Computed values

Task: estimate the GGA-PBEsol result for vacancy-ordered double perovskite Cs2HfCl6.
Answer: cell parameter a 10.33 Å, mass per unit volume 3.955 g/cm³, average nearest-neighbor distance ⟨dNN⟩ 2.710 Å and minimum nearest-neighbour distance 2.439 Å
As measured, it has a = 10.395 Å (K2PtCl6 type) and a density of 3.9 g/cm³ (single crystal).

Q: What does GGA-PBEsol give for Ga substituting for Al (site 1 of 3) in HfAl3 (space group C2/m) (1 in 24)?
A: The cell parameter a is 5.600 Å, the lattice parameter b is 5.602 Å, the unit cell dimension c is 8.997 Å, the average bond length at the dopant site (12 nearest neighbors) is 2.878 Å and the change in cell volume per atom is -0.089 %.

Task: estimate the GGA-PBE result for Ta substituting for Ti in Hf3TiO8 (space group P-43m) (1 in 4).
Answer: cell parameter a 5.082 Å, average bond length at the dopant site (4 nearest neighbors) 1.896 Å and change in cell volume per atom 0.493 %

Q: What does GGA-PBEsol give for silicon-site indium in zinc-blende Si0.5Ge0.5 (1 of 16 replaced)?
A: The cell parameter a is 5.586 Å, the average bond length at the dopant site (4 nearest neighbors) is 2.559 Å and the change in cell volume per atom is 1.604 %.

Q: What does GGA-PBE give for a (110) film of TiN (about 9 Å thick)?
A: The cell parameter a is 3.005 Å, the lattice parameter b is 4.249 Å, the average nearest-neighbor distance ⟨dNN⟩ is 2.050 Å and the vertical height h between the lowest and highest atoms is 7.448 Å.

Task: estimate the GGA-PBE result for hafnium-site zirconium (site 2 of 2) in Hf2GeSiO8 (space group No. 5) (1 of 4 replaced).
Answer: cell parameter a 6.832 Å, lattice parameter b 10.61 Å, unit cell dimension c 4.831 Å, average bond length at the dopant site (8 nearest neighbors) 2.228 Å and change in cell volume per atom 0.287 %

Task: estimate the r2SCAN meta-GGA result for niobium-site tantalum in TiNbN2 (space group No. 141) (10% Ta doping) (remark: doubtful: the cells may differ in a second way, such as a distortion that only some of them made, so their differences needn't come from the stated change).
Answer: cell parameter a 4.344 Å, unit cell dimension c 8.623 Å and average bond length at the dopant site (6 nearest neighbors) 2.132 Å

Q: What does GGA-PBEsol give for aluminum-site lead in MnFe2Al (space group No. 71) (+0.75% biaxial strain in the (100) plane (cubic {110}), 1 in 8 substituted)?
A: The cell parameter a is 4.001 Å, the lattice parameter b is 3.990 Å, the unit cell dimension c is 5.628 Å, the average bond length at the dopant site (8 nearest neighbors) is 2.541 Å and the change in cell volume per atom is 1.429 %.

Q: What does GGA-PBEsol give for AuBiTe4 (space group No. 10)?
A: The cell parameter a is 5.859 Å, the lattice parameter b is 4.187 Å and the unit cell dimension c is 7.375 Å.

Task: estimate the GGA-PBE result for zircon (ZrSiO4).
Answer: cell parameter a 6.677 Å and unit cell dimension c 6.030 Å
Experiment gives it a = 6.606, c = 5.982 Å (zircon, single crystal, 296 K, single-crystal X-ray diffraction).

Q: What does GGA-PBEsol give for AlGa3O6 (space group R3)?
A: The cell parameter a is 4.949 Å, the unit cell dimension c is 13.34 Å, the mass per unit volume is 5.846 g/cm³, the average nearest-neighbor distance ⟨dNN⟩ is 1.908 Å and the mean separation ⟨d⟩ between gallium and its 6 closest neighbors is 2.005 Å.

Task: estimate the GGA-PBE result for oxygen-site fluorine in ZrO2 (space group No. 68) (6.25% F doping, +1.5% biaxial strain in the (110) plane).
Answer: cell parameter a 5.119 Å, lattice parameter b 5.200 Å, unit cell dimension c 5.360 Å, average bond length at the dopant site (2 nearest neighbors) 2.159 Å and change in cell volume per atom 0.587 %

Task: estimate the GGA-PBE result for Ga substituting for Si in Zn3Si2GeN6 (space group P31m) (1 in 6).
Answer: cell parameter a 5.417 Å, unit cell dimension c 5.311 Å, average bond length at the dopant site (4 nearest neighbors) 1.999 Å and change in cell volume per atom 0.783 %

Q: What does GGA-PBE give for C substituting for N (site 6 of 8) in Sn2GeSi3N8 (space group Pm) (6.25% C)?
A: The cell parameter a is 8.155 Å, the lattice parameter b is 3.131 Å, the unit cell dimension c is 8.297 Å, the average bond length at the dopant site (3 nearest neighbors) is 1.967 Å and the change in cell volume per atom is 1.131 %.

Task: estimate the r2SCAN meta-GGA result for YAl2Ge2 (space group No. 164).
Answer: cell parameter a 4.223 Å and unit cell dimension c 6.666 Å
Experimentally, it has a = 4.205, c = 6.699 Å (diffraction).

Task: estimate the GGA-PBE result for Mg3Au (space group No. 165).
Answer: cell parameter a 8.109 Å, unit cell dimension c 8.573 Å, mass per unit volume 5.507 g/cm³, average nearest-neighbor distance ⟨dNN⟩ 2.790 Å and minimum nearest-neighbour distance 2.736 Å
When it is measured, a = 8.04, c = 8.46 Å (diffraction).

Task: estimate the DFT-LDA result for NbWCN (space group No. 8).
Answer: cell parameter a 7.566 Å, lattice parameter b 2.903 Å, unit cell dimension c 5.036 Å, mass per unit volume 12.17 g/cm³, average nearest-neighbor distance ⟨dNN⟩ 2.161 Å and angle between the a and c axes of the conventional cell 131.7 degrees

Q: What does GGA-PBEsol give for Hf substituting for Ti in TiW (space group Cmmm) (1 in 16)?
A: The cell parameter a is 3.147 Å, the lattice parameter b is 4.516 Å, the unit cell dimension c is 4.438 Å, the average bond length at the dopant site (8 nearest neighbors) is 2.780 Å and the change in cell volume per atom is 0.853 %.

Q: What does r2SCAN+D3(BJ) give for In substituting for Sn in α-SnO (space group P4/nmm) (6.25% In)?
A: The cell parameter a is 3.779 Å, the unit cell dimension c is 4.740 Å, the average bond length at the dopant site (4 nearest neighbors) is 2.324 Å and the change in cell volume per atom is -1.783 %.

Q: What does GGA-PBEsol give for alpha-cristobalite SiO2 (space group No. 92)?
A: The cell parameter a is 5.031 Å, the unit cell dimension c is 7.015 Å, the mass per unit volume is 2.247 g/cm³, the average nearest-neighbor distance ⟨dNN⟩ is 1.619 Å and the mean separation ⟨d⟩ between silicon and its 4 closest neighbors is 1.619 Å.
As measured, it has a = 4.97, c = 6.93 Å (α-cristobalite, 298 K) and a density of 2.26 g/cm³ (cristobalite, X-ray density, phase in fly ash sintered at 1200 C, X-ray diffraction).

Task: estimate the GGA-PBE result for CuPt-ordered GaAs0.5Sb0.5.
Answer: cell parameter a 4.240 Å and unit cell dimension c 20.78 Å

Task: estimate the GGA-PBEsol result for NaAgH2F4 (space group No. 12).
Answer: cell parameter a 9.508 Å, lattice parameter b 3.496 Å, unit cell dimension c 6.336 Å, mass per unit volume 3.369 g/cm³, average nearest-neighbor distance ⟨dNN⟩ 1.448 Å and angle between the a and c axes of the conventional cell 102.2 degrees

Task: estimate the GGA-PBE result for niobium-site tungsten in HfNbN2 (space group No. 187) (25% W doping).
Answer: cell parameter a 3.028 Å, unit cell dimension c 5.588 Å, average bond length at the dopant site (6 nearest neighbors) 2.183 Å and change in cell volume per atom -0.756 %

Task: estimate the GGA-PBEsol result for silicon-site arsenic (14-fold site) in ZrTiGe2Si2 (space group No. 5) (1 of 12 replaced).
Answer: cell parameter a 5.024 Å, lattice parameter b 8.592 Å, unit cell dimension c 5.078 Å, average bond length at the dopant site (14 nearest neighbors) 2.963 Å and change in cell volume per atom 0.379 %